First-principles data

With PET-OMAD-S (machine-learned potential), we obtain for Sc substituting for Hf in hcp Hf (space group P63/mmc) (1 in 36) a substitution energy of -0.05 eV.

In the lab, SiO2 (amorphous) shows an ionisation energy of 9.4 eV. Calculations on the (101) rutile-type SiO2 surface (9.0 Å thick layer) with HSE06@PBE yield an ionization energy of 8.40 eV.

With PBEsol, we obtain for a Nb-on-Zr substitution (site 1 of 2) in HfZr2GeO8 (space group Pm, monoclinic) (sublattice concentration 1/4) a net spin moment of the cell of 1 μB.

With r2SCAN+rVV10, we obtain for an In-on-Sn substitution in cotunnite-type SnCl2 (space group Pnma, orthorhombic) (sublattice concentration 1/8) a net spin moment of the cell of 1 μB and a largest spin moment on one atom of 0.421 μB.

With PBEsol, we obtain for the (100) BaSi surface (space group Cmcm, orthorhombic) (12.3 Å thick layer) a surface energy of 0.88 J/m2.

Calculations on In2Al3As5 (space group C2) with HSE06@PBE yield a computed band gap of 1.72 eV.

With PBEsol, we obtain for a Pb-on-In substitution (site 2 of 2) in ordered In0.4Ga0.6As (space group Cm, monoclinic) (sublattice concentration 1/6) a lattice constant a of 7.191 Å, a lattice constant b of 4.140 Å, a lattice constant c of 17.13 Å, a mean distance from the doped site to its 4 nearest neighbours of 2.715 Å and a change in volume per atom of 1.514 %.

Calculations on a thin film exposing the (111) face of CeAl3 (about 10 Å thick, with magnesium in place of the outermost cerium) with LDA yield a density of states within about 0.2 eV of the Fermi level of 0.924 states/eV per atom.

Experimentally, LaTaO4 (Cmc21) has a = 3.935, b = 14.757, c = 5.633 Å (diffraction, on the paper's own axes). With PBEsol, we obtain for LaTaO4 (space group Cmc21, orthorhombic) a lattice constant a of 3.941 Å, a lattice constant b of 14.66 Å, a lattice constant c of 5.602 Å, a density of 7.875 g/cm³, a mean distance to the nearest neighbour of 2.018 Å and a mean distance from La to its 9 nearest neighbours of 2.605 Å.

Calculations on the (010) orthorhombic AgInS2 surface (8.2 Å thick layer) with r2SCAN yield an ionization energy of 6.10 eV.

With SevenNet-l3i5 (machine-learned potential), we obtain for a 2D sheet of romarchite (SnO) (1 ML) (remark: doubtful: it includes the strain energy of another functional's geometry) a formation energy of -1.26 eV/atom.

With PBE, we obtain for the (11-20) LiGaAsI surface (space group R3m, rhombohedral) (10.4 Å thick layer) an ionization energy of 5.01 eV.

With PBEsol, we obtain for the (111) Co surface (space group Fm-3m, cubic) (8.0 Å thick layer) a mean distance to the nearest neighbour of 2.394 Å, a distance between the film's outermost nuclei of 5.915 Å and a shortest distance between two atoms of 2.394 Å.

Calculations on a 2D sheet of WSSe with PBE (remark: doubtful) yield an electron affinity of 4.09 eV.

With vdW-DF, we obtain for B substituting for C in Si5C (space group P3m1) (1 in 4) (remark: doubtful: it includes the strain energy of another functional's geometry) a substitution energy of -0.84 eV.

Measurements on undoped AlN (zincblende, F-43m) find a band gap of 5.4 eV (0 K). Calculations on Zn substituting for Al in AlN (space group F-43m) (12.5% Zn) with HSE06+D3(BJ) yield a computed widest gap near the Fermi level of 3.642 eV, a computed gap between filled and empty levels of 0.000 eV, a net spin moment of the cell of 1 μB and a largest spin moment on one atom of 0.182 μB.